DFT results

w-BN [P63mc] | DFT-PBEsol | V/N 6 Å3/atom; vs expt.: BN (F-43m): volume = 5.91 Å³/atom (diffraction)
Mn3AgN [P-4m2], +1% biaxial strain in the (001) plane | DFT-PBEsol | V/N 12 Å3/atom; vs expt.: unstrained Mn3AgN (Pm-3m): volume = 12.99 Å³/atom (diffraction)
K2NaScF6 [P4/mmm], -0.8% biaxial strain in the (110) plane | DFT (LDA) (remark: doubtful) | average electron effective mass 4.01 m0
CaVGeO$_{5}$ [C2/c] | PBE+U | largest local spin magnetic moment μ$_{spin}$ 1.020 μB
Ti$_{2}$Cl$_{3}$I$_{3}$ [Amm2] | DFT-r2SCAN (remark: doubtful: it includes the strain energy of another functional's geometry) | ΔH$_{f}$ -1.5 eV/atom
SnTe, 2D slab | HSE06@PBE (remark: doubtful: the k-points may have missed a band edge, or a crossing of bands) | theoretical minimum direct band gap 0.906 eV
Eu4Ti3O10 [I4/mmm] | PBE+U | V/N 13 Å3/atom
BaAl2HfO6 [P4/mmm] | PET-MAD-S 1.6 (machine-learned potential) (remark: without LO-TO splitting) | highest phonon wavenumber at q = 0 (without LO–TO splitting) 882 cm⁻¹
orthorhombic La$_{2}$TiO$_{5}$, +2% biaxial strain in the (001) plane | DFT-r2SCAN | theoretical minimum direct band gap 4.009 eV
3R-MoS$_{2}$, +2.25% shear strain between [0001] and [11-20] | GFN1-xTB (tight binding) (remark: doubtful: it relaxed to a cell whose proportions differ from the given one's by over 8%; without LO-TO splitting) | highest phonon wavenumber at q = 0 (without LO–TO splitting) 403 cm⁻¹; vs expt.: unstrained MoS2 (P63/mmc): highest zone-centre phonon = 470 cm⁻¹ (300 K, infrared reflectivity)
Ga$_{3}$Al$_{2}$BN$_{6}$ [Cm] | DFT-PBEsol | ΔH$_{f}$ -0.9 eV/atom
Li2CdSiO4 [C2221], +1.5% uniaxial strain along [001] | DFT-PBEsol (remark: doubtful) | m$_{h}$* (harmonic average over directions) 2.984 m0
Co2PtCu4 [R3m], -3.6% biaxial strain in the (0001) plane, other dimensions held | DFT-PBEsol | electronic DOS in a window of about ±0.2 eV centered on the Fermi energy 0.719 states/eV per atom | spin polarisation of the electronic states near the Fermi level -54.51 % | largest local spin magnetic moment μ$_{spin}$ 1.642 μB | total energy per atom referenced to zero strain 54.00 meV per atom | average of the two in-plane principal stresses (tension taken as positive) -22.29 GPa
ZrMoS$_{4}$ [P$\bar{6}$m2], -2.4% biaxial strain in the (0001) plane, other dimensions held | PBE+D3(BJ) | mean nearest-neighbour distance 2.464 angstrom | shortest bond length from Zr to its first coordination sphere 2.506 angstrom | distance from Zr to its farthest first-shell neighbor 2.506 angstrom
CoPdPt [I4mm] | DFT-PBE | V/N 14 Å3/atom
AgBiNF [P3m1] | optB88-vdW | V/N 20 Å3/atom